We ran GGA-PBEsol on Ag2In (space group P63/mmc) and found that its V/N is 18 Å^3/atom.

When Ca₂PdO₂Cl₂ (space group I4/mmm) is calculated with SevenNet-0 (machine-learned potential), the B0 is 65 GPa.

When ZnCd₃S₄ (space group Cm) (uniaxially strained by +1% along [001]) is calculated with HSE06@PBE, the calculated E_gap is 2.3 eV.

We ran PET-OMat-S (machine-learned potential) on rock-salt SiC (uniaxially strained by +2.4% along [111]) and found that its wavenumber of the lowest-lying optical phonon at the Brillouin zone centre (negative if imaginary) is 347.2 1/cm.

We ran GGA-PBEsol on CdZnS₂ (space group P3m1) (remark: without LO-TO splitting) and found that its maximum zone-center phonon frequency (no LO-TO splitting) is 325 1/cm.

When Y₂MoN₂O₂ (space group P6̄m2) (under 2.5 GPa pressure) is calculated with GGA-PBE (remark: doubtful), the spin polarisation near the Fermi level is -33.46 %.

As measured, AgInSe2 (chalcopyrite, I-42d) at ambient pressure has a = 6.102, c = 11.69 Å (298 K) and a density of 5.81 g/cm³ (X-ray). We ran GGA-PBEsol on chalcopyrite AgInSe2 (space group I-42d) (at 1.5 GPa) and found that its unit cell dimension a is 6.012 Å, its c lattice constant is 11.76 Å, its crystallographic density Dx is 5.948 g/cm^3, its mean NN distance is 2.583 Å, its distance from silver to the closest atom in its first coordination shell is 2.581 Å and its maximum distance from Ag to its first-shell neighbors is 2.581 Å.

We ran PBE+D3(BJ) on W4SeTe7 (space group Pm) (+1.12% shear strain between [001] and [010]) and found that its electronic density of states near the Fermi level (within about 0.4 eV) is 0.285 states/eV per atom, its E_strain is 0.344 meV/atom and its tangential stress is 0.411 GPa.

We ran GGA-PBE on ZnAl (space group R-3m) (+1% biaxial strain in the (0001) plane) and found that its electronic density of states near the Fermi level (within about 0.2 eV) is 0.315 states/eV per atom, its ⟨vF⟩ is 14.31 10⁵ m/s, its E_strain is 1.009 meV/atom and its ⟨σ∥⟩ (tension positive) is 0.703 GPa.

When Pb₈S₆SeTe (space group R3̄m) (uniaxially strained by -0.5% along [0001]) is calculated with SCAN (remark: doubtful), the hole effective mass (harmonic mean over directions) is 0.138 m_0.

When Al3PAsSb (space group Imm2) is calculated with HSE03, the calculated Eg^dir is 1.678 eV.

We ran GGA-PBEsol on Ti3AuC (space group Pm-3m) and found that its Poisson's ratio (Voigt–Reuss–Hill average) is 0.236, its longitudinal sound speed in the polycrystalline material is 6.479 km/s, its polycrystalline shear wave velocity is 3.807 km/s and its θD^el is 519.2 K.

We ran GGA-PBE on DyTbNi₂Sb₂ (space group P6₃/mmc) and found that its V/N is 21 Å^3/atom.

We ran PET-OMAD-S+D3(BJ) (machine-learned potential) on Sb₄SSe₂Te₃ (space group Cm) (+2% biaxial strain parallel to (001)) and found that its E_strain is 3.373 meV/atom and its ⟨σ∥⟩ (tension positive) is 0.955 GPa.

We ran r²SCAN on Pb2ZrSnO6 (space group I4/m) and found that its hole effective mass (harmonic mean over directions) is 0.879 m_0.

We ran GGA-PBEsol on La₂Ta₂O₉ (space group C2/m) and found that its V/N is 15 Å^3/atom.

When PbS (Fm-3m) is measured, the shear modulus is 31.9 GPa (galena, single crystal, 298 K), the Young's modulus is 71.5 GPa (galena), the C11 is 127 GPa (galena, single crystal, 298 K), the C12 is 29.8 GPa (cubic), the C44 is 24.8 GPa (galena, single crystal, 298 K) and the Poisson's ratio is 0.276 (isotropic average of measured elastic constants). We ran DFT-LDA on galena (PbS) and found that its Voigt–Reuss–Hill shear modulus is 34.93 GPa, its E_Hill is 88.99 GPa, its C11 is 164.7 GPa, its C12 is 16.00 GPa, its C44 is 19.91 GPa and its Poisson's ratio (Voigt–Reuss–Hill average) is 0.274.

When In3ScO6 (space group R3) (on the lattice of In3GaO6) is calculated with HSE, the calculated E_gap is 4.0 eV.

We ran PBE+D3(BJ) on WMo₃Te₈ (space group Pm) and found that its unit cell dimension a is 6.312 Å, its b-axis lattice constant is 3.475 Å, its c lattice constant is 13.37 Å, its crystallographic density Dx is 8.473 g/cm^3, its mean NN distance is 2.734 Å and its ∠(a, c) of the conventional cell is 94.04 degrees.

When BaPbTi₂O₆ (space group Pmm2) (in the BaPbZr₂O₆ lattice) is calculated with GGA-PBE (remark: doubtful), the hole effective mass (harmonic mean over directions) is 1.208 m_0.

We ran PET-OMat-S (machine-learned potential) on Be4PdZn (space group F-43m) and found that its V/N is 10 Å^3/atom.

When a 2D slab of BiSbSe₃ is calculated with DFT-LDA, the effective mass of electrons is 0.10 m_0.

As measured, CsCl (CsCl type, Pm-3m) has a band gap of 8.3 eV (mostly low-temperature values). When NaCl-type CsCl is calculated with PBE+D3(BJ), the calculated E_gap is 5.1 eV.

When NbWC (space group P4/nmm) is calculated with MACE-MPA-0 (machine-learned potential), the C44 is 112.8 GPa, the Poisson's ratio (Voigt–Reuss–Hill average) is 0.311, the longitudinal sound speed in the polycrystalline material is 6.309 km/s, the polycrystalline shear wave velocity is 3.306 km/s and the θD^el is 464.9 K.